First-principles data

Compound, Space group, Method, Remark, Result, experiment
RuTaO4, I41md, r2SCANh, -, largest atomic moment 0.59 μB; magnetisation 0.00 T; lead of parallel spins over the best other order -5 meV per magnetic atom, -
Ho3CrO6, R-3, r2SCAN+rVV10, 4f moments left out; the magnetic order is undecided, largest atomic moment 2.48 μB; magnetisation 0.00 T; lead of parallel spins over the best other order 0.0 meV per magnetic atom, -
Fe8Al, I4/mmm, OFR2, -, largest atomic moment 2.26 μB; magnetisation 1.92 T; size of the spin polarisation at Fermi level 10 %; lead of parallel spins over the best other order 88 meV per magnetic atom, -
KSbO3-type Bi3Ir3O11, -, r2SCAN, the magnetic order is undecided, largest atomic moment 0.28 μB; magnetisation 0.00 T; size of the spin polarisation at Fermi level 0.00 %; lead of parallel spins over the best other order -10 meV per magnetic atom, -
La7Cu16ScO32, C2, HSE06, the magnetic order is undecided, largest atomic moment 0.71 μB; magnetisation 0.00 T; lead of parallel spins over the best other order -1 meV per magnetic atom, -
Sc2Fe3Ga4, Cmc21, r2SCAN, -, largest atomic moment 2.54 μB; magnetisation 0.00 T; size of the spin polarisation at Fermi level 0.00 %; lead of parallel spins over the best other order -84 meV per magnetic atom, -
hexagonal NiSe, P63/mmc, r2SCAN+rVV10, -, largest atomic moment 1.12 μB; magnetisation 0.00 T; lead of parallel spins over the best other order -161 meV per magnetic atom, -
Sr7Cu8InO16, I-4m2, r2SCAN+U, -, largest atomic moment 0.44 μB; magnetisation 0.00 T; size of the spin polarisation at Fermi level 0.00 %, -
Ba8SrCa7Mo8F56, P1, r2SCAN+U, the magnetic order is undecided, largest atomic moment 1.74 μB; magnetisation 0.23 T; lead of parallel spins over the best other order 0.0 meV per magnetic atom, -
Sr8YMn15Sb16, Cm, r2SCAN+rVV10, the magnetic order is undecided, largest atomic moment 4.29 μB; magnetisation 0.05 T; size of the spin polarisation at Fermi level 44 %; lead of parallel spins over the best other order -192 meV per magnetic atom, -
TiTa8W2, C2/m, r2SCAN, the magnetic order is undecided, largest atomic moment 0.37 μB; magnetisation 0.00 T; size of the spin polarisation at Fermi level 0.00 %; lead of parallel spins over the best other order -2 meV per magnetic atom, -
La2MgMnO6, R-3, r2SCAN, -, largest atomic moment 2.47 μB; magnetisation 0.00 T; lead of parallel spins over the best other order -6 meV per magnetic atom, -
Ti2VO6, P42/mnm, HSE06, -, largest atomic moment 0.80 μB; magnetisation 0.00 T; lead of parallel spins over the best other order -2 meV per magnetic atom, -
Sr2MnAs2, Ibam, r2SCAN+rVV10, -, largest atomic moment 3.97 μB; magnetisation 0.00 T; lead of parallel spins over the best other order -225 meV per magnetic atom, -
Sc6Sn2O, Fm-3m, r2SCAN+rVV10, -, largest atomic moment 0.33 μB; magnetisation 0.29 T; size of the spin polarisation at Fermi level 27 %; lead of parallel spins over the best other order 10 meV per magnetic atom, -
LiCeCuTe4, P4/nmm, r2SCAN+rVV10, the magnetic order is undecided, largest atomic moment 0.98 μB; magnetisation 0.00 T; size of the spin polarisation at Fermi level 0.00 %; lead of parallel spins over the best other order -1 meV per magnetic atom, -
RbIn, R-3m, r2SCAN, the magnetic order is undecided, largest atomic moment 0.01 μB; magnetisation 0.01 T; size of the spin polarisation at Fermi level 14 %, -
LiCr2B6, P6/mmm, r2SCAN, -, largest atomic moment 2.02 μB; magnetisation 0.00 T; size of the spin polarisation at Fermi level 0.00 %; lead of parallel spins over the best other order -203 meV per magnetic atom, -
CoRh2O4, Fd-3m, PBE0, -, largest atomic moment 2.52 μB; magnetisation 0.00 T; lead of parallel spins over the best other order -4 meV per magnetic atom, "ordered moment = 3.11 μB (cubic spinel, for Co, 4 K, neutron powder diffraction)"
ThFe5Al7, Imm2, r2SCAN, -, largest atomic moment 2.66 μB; magnetisation 0.00 T; size of the spin polarisation at Fermi level 0.00 %; lead of parallel spins over the best other order -9 meV per magnetic atom, -
EuMgPd, Pnma, r2SCAN, the magnetic order is undecided, largest atomic moment 6.82 μB; magnetisation 1.18 T; size of the spin polarisation at Fermi level 42 %; lead of parallel spins over the best other order 2 meV per magnetic atom, -
CuI3, P-1, r2SCAN+rVV10, -, largest atomic moment 0.24 μB; magnetisation 0.00 T; lead of parallel spins over the best other order -9 meV per magnetic atom, -
TiRhZn, P63/mmc, r2SCAN, -, largest atomic moment 0.29 μB; magnetisation 0.00 T; size of the spin polarisation at Fermi level 0.00 %; lead of parallel spins over the best other order -6 meV per magnetic atom, -
CrNbTe5, P21/m, r2SCAN+rVV10, -, largest atomic moment 3.09 μB; magnetisation 0.00 T; size of the spin polarisation at Fermi level 0.00 %; lead of parallel spins over the best other order -4 meV per magnetic atom, -
ZrMnIr, Imma, r2SCAN, -, largest atomic moment 3.17 μB; magnetisation 0.00 T; size of the spin polarisation at Fermi level 0.00 %; lead of parallel spins over the best other order -76 meV per magnetic atom, -
Mn4Al3, C2/m, r2SCAN, -, largest atomic moment 3.48 μB; magnetisation 0.00 T; size of the spin polarisation at Fermi level 0.00 %; lead of parallel spins over the best other order -87 meV per magnetic atom, -
Fe2Ga, Pnma, r2SCAN, -, largest atomic moment 2.67 μB; magnetisation 1.57 T; size of the spin polarisation at Fermi level 14 %; lead of parallel spins over the best other order 119 meV per magnetic atom, -
NiWO4, P2/c, r2SCAN+U+rVV10, -, largest atomic moment 1.70 μB; magnetisation 0.00 T; lead of parallel spins over the best other order -8 meV per magnetic atom, "ordered moment = 2.25 μB (for Ni, by neutron diffraction, on a single crystal)"
spinel HgCr2O4, -, r2SCAN+rVV10, the magnetic order is undecided, largest atomic moment 2.46 μB; magnetisation 0.86 T; lead of parallel spins over the best other order 0.0 meV per magnetic atom, "ordered moment = 1.74 μB (for Cr, assuming a single magnetic phase, at a low temperature, by neutron diffraction, on a polycrystal)"
Fe2Co13, P-1, r2SCAN+rVV10, -, largest atomic moment 2.90 μB; magnetisation 2.09 T; size of the spin polarisation at Fermi level 61 %; lead of parallel spins over the best other order 112 meV per magnetic atom, -
perovskite DyCrO3, -, r2SCAN+U, 4f moments left out, largest atomic moment 2.37 μB; magnetisation 0.00 T; lead of parallel spins over the best other order -25 meV per magnetic atom, "ordered moment = 9.6 μB (for Dy, 1.5 K)"
Ca2LaFe2GaO8, Pmc21, HSE06, -, largest atomic moment 3.92 μB; magnetisation 0.00 T; lead of parallel spins over the best other order -209 meV per magnetic atom, -